PbBaTe₂ (space group Fd-3m) was studied in HSE06, where its calculated band gap equals 2.5 eV.

BiLuNa₂Te₄ (space group R-3m) was studied in r2SCAN+rVV10, where its calculated band gap equals 1.6 eV.

Within r2SCAN+rVV10, Be₂SiC₂ (space group P-4m2) is found to have a calculated band gap of 1.1 eV.

Within r2SCAN, Mo₃K₂S₄ (space group R-3) is found to have a calculated band gap of 0.4 eV.

Within HSE06+D3, CsGaSi2As4 (space group I-4m2) is found to have a calculated band gap of 0.0 eV.

HfB₂O₅ (space group P2₁/c) was studied in HSE06, where its calculated band gap equals 6.3 eV.

Within r2SCAN+rVV10, Mg₈SbTe₆I (space group Pmn2₁) is found to have a calculated band gap of 2.6 eV.

lithium scandium oxide (LiScO₂) (space group P6₃/mmc) was studied in HSE06, where its calculated band gap equals 5.3 eV.

Within r2SCAN+U, TaCrMn₂O₆ (space group R32) is found to have a calculated band gap of 2.3 eV.

Within HSE06, V₆Sn₅O₂₄ (space group P1) is found to have a calculated band gap of 3.4 eV.

In experiments on Zn3V2O8 (Cmce), the band gap is 2.96 eV (powder, UV-vis absorption edge with integrating sphere). trizinc divanadate (Zn₃V₂O₈) (space group Cmce) was studied in r2SCAN+U, where its calculated band gap equals 3.1 eV.

Within r2SCAN, Al₁₇Co₇Ti₆ (space group Fm-3m) is found to have a calculated band gap of 0.0 eV.

Within HSE06, CaO2 (space group C2/c) is found to have a calculated band gap of 5.2 eV.

Zn₂BeSi₃As₆ (space group I-42d) was studied in DD-RSH-CAM with spin-orbit coupling, where its calculated band gap equals 1.6 eV.

calcium dihydroxide (Ca(OH)₂) (space group P-3m1) was studied in HSE06, where its calculated band gap equals 6.0 eV.

Within HSE06, Sr29La2O32 (space group C2/m) is found to have a calculated band gap of 4.5 eV.